Task: estimate the HSE12 result for CaMg2S3 (space group No. 12).
Answer: average volume per atom 19.3 Å³/atom

Q: What does GFN1-xTB (tight binding) give for TiSSe (space group No. 24) (under uniaxial strain of -1% in the [010] direction) (remark: doubtful: it relaxed to a cell whose proportions differ from the given one's by over 8%)?
A: The average volume per atom is 23.2 Å³/atom.

Task: estimate the LDA+U result for LaPd3B (space group No. 221).
Answer: average volume per atom 16.0 Å³/atom
When it is measured, the volume is 15.13 Å³/atom (diffraction).

Task: estimate the PET-OMat-S (machine-learned potential) result for YbB12 (space group No. 225).
Answer: average volume per atom 8.0 Å³/atom
Experiment gives it a volume of 7.98 Å³/atom (100 K, diffraction).

Task: estimate the PBEsol result for LaCuGe (space group P-6m2) (+1.5% biaxial strain in the (0001) plane).
Answer: average volume per atom 21.6 Å³/atom

Task: estimate the PBEsol result for YSc2InC (space group No. 123).
Answer: average volume per atom 19.9 Å³/atom

Task: estimate the r2SCAN result for TiMo3 (space group No. 166) ((11-20)-plane biaxial strain: +1.5%).
Answer: average volume per atom 15.9 Å³/atom

Task: estimate the HSE06 result for La3In2Ga (space group No. 164).
Answer: average volume per atom 29.6 Å³/atom

Task: estimate the MEAM (force field) result for VCo (space group No. 221) (under uniaxial strain of +3% in the [111] direction).
Answer: average volume per atom 11.5 Å³/atom

Q: What does r2SCAN give for Ca4ZnO5 (space group No. 79) ((001)-plane biaxial strain: +1%)?
A: The average volume per atom is 13.3 Å³/atom.

Task: estimate the PBEsol result for CrBi4Te7 (space group No. 12) ((010)-plane biaxial strain: +1.6%).
Answer: average volume per atom 32.5 Å³/atom

Q: What does r²SCAN+rVV10 give for Sb2NaTe4 (space group No. 156)?
A: The average volume per atom is 33.1 Å³/atom.

Task: estimate the HSE06 result for Hg2Zn5S7 (space group No. 119) ((001)-plane biaxial strain: -2%).
Answer: average volume per atom 21.2 Å³/atom

Task: estimate the GFN1-xTB (tight binding) result for Si (space group No. 12) ((010)-plane biaxial strain: +1.2%).
Answer: average volume per atom 23.3 Å³/atom
As measured, unstrained Si (Fd-3m) has a volume of 20.02 Å³/atom (300 K, diffraction).

Q: What does r2SCAN give for Hf6AlGaN2 (space group Amm2)?
A: The average volume per atom is 16.4 Å³/atom.

Task: estimate the optPBE-vdW result for cubic Laves phase YCo2 (remark: doubtful: the cell isn't fully relaxed).
Answer: average volume per atom 15.0 Å³/atom
Experiment gives it a volume of 15.65 Å³/atom (diffraction).